Q: What does r²SCAN+U give for Mn2ReTcO6 (R3, rhombohedral)?
A: The volume is 11.1 Å³ per atom.

Q: What does r2SCAN meta-GGA give for LiAuF4 (C2/m)?
A: The volume is 12.8 Å³ per atom.
In experiments on LiAuF4 (C2/c), the volume is 12.22 Å³/atom (diffraction).

Q: What does r2SCAN meta-GGA give for FeCo2As (Fm-3m, cubic)?
A: The volume is 12.0 Å³ per atom.

Q: What does r2SCAN meta-GGA give for CoIrGe2 (P21/m, monoclinic) (spin polarization neglected)?
A: The volume is 14.3 Å³ per atom.

Task: estimate the r2SCAN meta-GGA result for CuMgO2 (Pmma, orthorhombic).
Answer: volume 9.4 Å³ per atom

Task: estimate the HSEsol result for RbCu2P (Fd-3m).
Answer: volume 30.1 Å³ per atom

Q: What does r²SCAN+rVV10 give for Cd2SnSe4 (Imma, orthorhombic)?
A: The volume is 26.4 Å³ per atom.

Task: estimate the r²SCAN+rVV10 result for CsBiS2 (P63/mmc, hexagonal).
Answer: volume 30.0 Å³ per atom

Task: estimate the HSEsol result for BaAl2TeSe3 (Aem2).
Answer: volume 29.7 Å³ per atom

Q: What does r2SCAN meta-GGA give for LiVH4 (P4/mmm)?
A: The volume is 6.9 Å³ per atom.

Task: estimate the r2SCAN meta-GGA result for Mn6FePtGe (Pm).
Answer: volume 14.0 Å³ per atom

Task: estimate the r²SCAN0 result for Tl2HfF6 (P-3m1, trigonal).
Answer: volume 17.4 Å³ per atom

Q: What does r²SCAN+rVV10 give for K2PtI6 (P4/mnc)?
A: The volume is 37.0 Å³ per atom.
Experiment gives it a volume of 37.90 Å³/atom (diffraction).

Q: What does HSE06 hybrid DFT give for Mg3BeSe4 (I-42m, tetragonal)?
A: The volume is 23.8 Å³ per atom.

Task: estimate the r2SCAN meta-GGA result for IrIn4 (P4/mmm, tetragonal).
Answer: volume 24.5 Å³ per atom

Task: estimate the r2SCAN meta-GGA result for Na5LiSi2O7 (P-1, triclinic).
Answer: volume 11.9 Å³ per atom

Task: estimate the r²SCAN+rVV10 result for Fr3Ra2SbBr4 (P-3m1, trigonal).
Answer: volume 48.0 Å³ per atom

Q: What does r²SCAN+D3 give for Ti2PTe2 (R-3m, rhombohedral)?
A: The volume is 21.8 Å³ per atom.

Q: What does r2SCAN meta-GGA give for BaSi2S5 (Fd-3m)?
A: The volume is 25.4 Å³ per atom.

Q: What does r2SCAN meta-GGA give for Ra2NiIrO6 (Fm-3m, cubic)?
A: The volume is 13.6 Å³ per atom.

Q: What does r2SCAN meta-GGA give for Mg2GeSiO6 (R3)?
A: The volume is 9.2 Å³ per atom.

Q: What does r2SCAN meta-GGA give for Hf6Al2O (I4/mmm, tetragonal)?
A: The volume is 18.5 Å³ per atom.

Task: estimate the DFT (PBE) result for DyIrSb (P-62m).
Answer: volume 21.4 Å³ per atom

Q: What does r²SCAN+U give for CoAu2CrO4 (P-3m1, trigonal)?
A: The volume is 11.5 Å³ per atom.

Task: estimate the rev-vdW-DF2 result for tantalum(V) bromide (TaBr5) (C2/m, monoclinic).
Answer: volume 31.0 Å³ per atom

Q: What does r²SCAN+U give for NiMnMoO6 (P312, trigonal)?
A: The volume is 10.3 Å³ per atom.

Task: estimate the r2SCAN meta-GGA result for ThIn (Pnma, orthorhombic).
Answer: volume 30.4 Å³ per atom
Experiment gives ThIn (Pbcm) a volume of 29.22 Å³/atom (diffraction).

Task: estimate the r²SCAN+U result for VCO3 (R-3c, rhombohedral).
Answer: volume 9.8 Å³ per atom

Task: estimate the DFT (PBE) result for TbNiGa (P-62m, hexagonal).
Answer: volume 18.1 Å³ per atom

Task: estimate the DFT (PBE) result for TaMnSi (Pnma, orthorhombic).
Answer: volume 14.0 Å³ per atom

Task: estimate the DFT (PBE) result for BaRhSn (P4/nmm, tetragonal).
Answer: volume 29.5 Å³ per atom

Q: What does r²SCAN+rVV10 give for Ni2FeSe4 (C2/m)?
A: The volume is 17.5 Å³ per atom.